Simulation summary

- HgCdSSe (space group Pmm2): PBE (remark: doubtful) Voigt–Reuss–Hill shear modulus 14.25 GPa, aggregate Young's modulus Y (VRH) 38.85 GPa, Poisson's ratio from the Hill-averaged bulk and shear moduli 0.364, polycrystalline longitudinal elastic wave velocity vl 3.275 km s⁻¹, polycrystalline transverse sound velocity 1.516 km s⁻¹, Debye temperature (elastic) 166.6 K
- EuPtAlGa2 (space group Imm2): MACE-MPA-0 (machine-learned potential) softest optical mode frequency at q = 0 (negative if unstable) 65.03 cm-1
- PbTlI₃ (space group Pm3̄m, No. 221), under an applied pressure of 4 GPa: PBE softest optical mode frequency at q = 0 (negative if unstable) -44.54 cm-1
- Hf₃ZrO₈ (space group Cm, No. 8): SevenNet-l3i5 (machine-learned potential) formation energy per atom -3.5 eV per atom
- Sn₂HfSSe₅, 2D sheet, uniaxial strain εxx = +0.5%, x ∥ shortest lattice vector: PET-OMat-S (machine-learned potential) strain-induced change in total energy 0.181 meV/atom, uniaxial membrane stress (negative in compression) 0.275 N/m
- SnPbGe3SiN8 (space group Pm): PBEsol (remark: doubtful: it includes the strain energy of another functional's geometry) formation energy per atom 0.0 eV per atom
- Mo₆BC₃ (space group Amm2, No. 38): r2SCAN crystal density 9.313 g/cm3, average nearest-neighbor distance 2.264 Å, lattice parameter along the a axis 2.979 Å, b-axis lattice constant 8.721 Å, lattice constant c 8.544 Å, d_avg (Mo site to first-shell neighbours) 2.498 Å
- Sc₂O₃ (space group R3̄c, No. 167): HSE06 computed Eg^dir 6.236 eV; vs expt.: Sc2O3 (Ia-3): band gap 5.9 eV (single crystal)
- YSi₂NbO₈ (space group I4̄, No. 82), -3.6% (001) biaxial strain: SevenNet-l3i5 (machine-learned potential) V/N 10 Å^3/atom
- TaHf (space group P4/mmm, No. 123): PBE V/N 20 Å^3/atom
- NaNbS2 (space group P63/mmc): revPBE V/N 19 Å^3/atom; vs expt.: volume 17.81 Å³/atom (diffraction)
- cubic NbKO₃: r2SCAN+rVV10 Poisson's ratio from the Hill-averaged bulk and shear moduli 0.237, polycrystalline longitudinal elastic wave velocity vl 8.861 km s⁻¹, polycrystalline transverse sound velocity 5.202 km s⁻¹, Debye temperature (elastic) 736.3 K
- MoWN₂ (space group Pmm2, No. 25), biaxially strained by +1% in the (010) plane, cell otherwise fixed: LDA average nearest-neighbor distance 2.160 Å, minimum distance from N to its nearest neighbors 2.147 Å, maximum distance from N to its first-shell neighbors 2.210 Å
- MnHfBa₂O₆ (space group P4/mmm, No. 123): SevenNet-l3i5 (machine-learned potential) (remark: not the ground state) V/N 14 Å^3/atom
- SnZr₂Pb₃O₉ (space group Pm, No. 6): r2SCAN computed band gap Eg 3.2 eV
- B₂NP (space group P6̄m2, No. 187): PBE+D3(BJ) computed band gap Eg 0.4 eV
- HfWTe₄, 2D sheet: MACE-MPA-0 (machine-learned potential) softest optical mode frequency at q = 0 (negative if unstable) 47.92 cm-1
- W2MoS6 (space group Cm), -1.2% biaxial strain in the (001) plane: PBE+D3(BJ) maximum distance from W to its first-shell neighbors 2.411 Å, out-of-plane strain ε⊥ for the (001) orientation 0.327 %
- SnGe (space group F222, No. 22), -2.4% (100) biaxial strain: PBEsol maximum distance from Sn to its first-shell neighbors 3.111 Å, out-of-plane strain ε⊥ for the (100) orientation 2.382 %
- In₃AlCd₂O₈ (space group R3̄m, No. 166), biaxially strained by +3.6% in the (0001) plane, cell otherwise fixed: LDA average electron effective mass 0.13 m0
- CrBiO₃ (space group R32, No. 155), under uniaxial strain of -3% in the [0001] direction: PBEsol max. atomic spin moment ms 2.359 μ_B, strain-induced change in total energy 2.112 meV/atom, uniaxial stress σ (positive in tension) -1.718 GPa; vs expt.: unstrained CrBiO3 (monoclinic distorted perovskite, C2/c): ordered moment 2.55 μB (powder, for Cr, neutron diffraction)
- MoWS₄ (space group P3̄m1, No. 164), keeping the WMoSe₄ lattice: rev-vdW-DF2 average nearest-neighbor distance 2.447 Å, average distance from the S site to its 3 nearest neighbors 2.447 Å
- monoclinic ZrO₂ (space group P2₁/c, No. 14), uniaxially strained by +2% along [001], zero transverse strain: rigid-ion Morse (force field) strain-induced change in total energy 3.494 meV/atom, uniaxial stress σ (positive in tension) 4.788 GPa
- CoNi3Al4 (space group R-3m), -1.5% biaxial strain in the (0001) plane: PBE DOS within ~0.2 eV of EF 0.469 states/eV per atom, strain-induced change in total energy 6.312 meV/atom, average in-plane stress (tensile positive) -5.971 GPa
- In2SiF6 (space group Fm-3m): r2SCAN (remark: without LO-TO splitting) maximum zone-center phonon frequency (no LO-TO splitting) 711 cm-1
- CaTi3O6 (space group P4/mmm): vdW-DF-cx (remark: doubtful: it includes the strain energy of another functional's geometry) formation energy per atom -3.0 eV per atom
- CuIn (space group R-3m), at 15 GPa: PBE lattice parameter along the a axis 2.991 Å, lattice constant c 12.34 Å, crystal density 9.291 g/cm3, average nearest-neighbor distance 2.686 Å, minimum distance from In to its nearest neighbors 2.686 Å, maximum distance from In to its first-shell neighbors 2.686 Å
- CuSbTe₂ (space group R3m, No. 160): PBE formation energy per atom 0.1 eV per atom
- o-HfO₂ (space group Pca2₁, No. 29): PBEsol V/N 11 Å^3/atom; vs expt.: HfO2 (P21/c): volume 11.53 Å³/atom (diffraction)
- Bi₃P (space group Cm, No. 8): PBE crystal density 8.647 g/cm3, average nearest-neighbor distance 2.831 Å, lattice parameter along the a axis 8.161 Å, b-axis lattice constant 4.337 Å, lattice constant c 7.535 Å, lattice parameter β (conventional cell) 108.6 degrees
- FeAu₃ (space group C2/m, No. 12): SevenNet-0 (machine-learned potential) (remark: doubtful: it relaxed to a cell whose proportions differ from the given one's by over 8%) formation energy per atom 0.1 eV per atom
- Al₃CuPd₃Pt (space group P4mm, No. 99), -3.6% (100) biaxial strain: r2SCAN V/N 14 Å^3/atom